Calculated properties

[DFT-r2SCAN] rhombohedral AuRhLa2 (No. 160): volume per atom = 27.9 Å³ per atom
[DFT-PBEsol] monoclinic Ag5Ge (No. 12): volume per atom = 16.7 Å³ per atom
[SCAN+rVV10] tetragonal BiIr2Ti2Sb (No. 115): volume per atom = 19.3 Å³ per atom
[DFT-r2SCAN] cubic SnPdScMg (No. 216): volume per atom = 19.3 Å³ per atom
[DFT-r2SCAN] tetragonal AlGa4As5 (No. 119): volume per atom = 22.8 Å³ per atom
[PET-OMAD-S+D3(BJ) (machine-learned potential)] chalcopyrite cadmium tin arsenide: volume per atom = 27.1 Å³ per atom
[SevenNet-0 (machine-learned potential)] Ti2N (P63/mmc): volume per atom = 11.9 Å³ per atom; vs measured: Ti2N (I41/amd): volume 12.58 Å³/atom (diffraction)
[MEAM (force field)] AlN (Fm-3m), -1.6% uniaxial strain along [111]: volume per atom = 8.5 Å³ per atom; vs measured: unstrained AlN (P63mc): volume 10.43 Å³/atom (diffraction)
[DFT-PBEsol] rhombohedral GaAlSc2N4 (No. 160): volume per atom = 10.0 Å³ per atom
[DFT-r2SCAN] trigonal DyCa2S3 (No. 164): volume per atom = 22.8 Å³ per atom
[MS1] 2H-gallium arsenide, ε_biax = -1.5% in the (11-20) plane: volume per atom = 22.6 Å³ per atom; vs measured: unstrained GaAs (F-43m): volume 22.59 Å³/atom (diffraction)
[MACE-MPA-0 (machine-learned potential)] tetragonal Sc2S (No. 129): volume per atom = 20.4 Å³ per atom